Calculated properties

| crystal | symmetry | case | method | remark | result | observed |
|---|---|---|---|---|---|---|
| AgPdNbO$_{4}$ | I4/mmm | - | r2SCAN | the magnetic order is undecided | net spin moment 0.03 Bohr magnetons per atom | - |
| Bi$_{2}$PtO$_{6}$ | P321 | - | r2SCAN+rVV10 | - | net spin moment 0.00 Bohr magnetons per atom | - |
| V$_{3}$BC$_{2}$ | Cmcm | (010)-oriented surface | r2SCAN | - | work function φ 3.98 eV | - |
| MnCoIr$_{2}$ | Pmma | - | r2SCAN | - | max. atomic moment 3.40 μ_B; μ$_{0M}$ 0.00 T; magnitude of the spin polarisation of the Fermi-level density of states 0.00 %; energy change from FM to the most stable non-FM ordering -182 meV per magnetic atom | - |
| Si$_{4}$CN$_{4}$ | Pna2$_{1}$ | NSP calculation | r2SCAN | - | ρ$_{calc}$ 3.14 g/cm3; E$_{coh}$ 6.06 eV per atom | - |
| In$_{2}$TeO$_{6}$ | P321 | NSP calculation | r2SCAN | - | ΔE$_{f}$ -1.58 eV per atom | - |
| ZrSe$_{2}$S | Pnma | - | HSE06 | - | calculated VBM–CBM gap 1.32 eV | - |
| WMoN$_{4}$ | Imm2 | - | r2SCAN | - | mean atomic volume 9.5 Å^3/atom | - |
| ReTc3 | Pm-3n | (221) surface | PBEsol | - | work function φ 4.52 eV | - |
| Ru$_{2}$TeO$_{6}$ | P4$_{2}$/mnm | - | HSE06 | - | max. atomic moment 0.61 μ_B; μ$_{0M}$ 0.00 T; energy change from FM to the most stable non-FM ordering -27.4 meV per magnetic atom | - |
| B$_{4}$C | Cm | (31$\bar{1}$)-oriented surface | r2SCAN | may be polar | surface formation energy 3.23 J/m^2 | - |
| quaternary Heusler MnFeCoGe | - | - | r2SCAN | - | max. atomic moment 2.97 μ_B; μ$_{0M}$ 1.03 T; magnitude of the spin polarisation of the Fermi-level density of states 81 %; energy change from FM to the most stable non-FM ordering 16 meV per magnetic atom | saturation moment per atom = 1.052 μB (5 K, SQUID magnetometry) |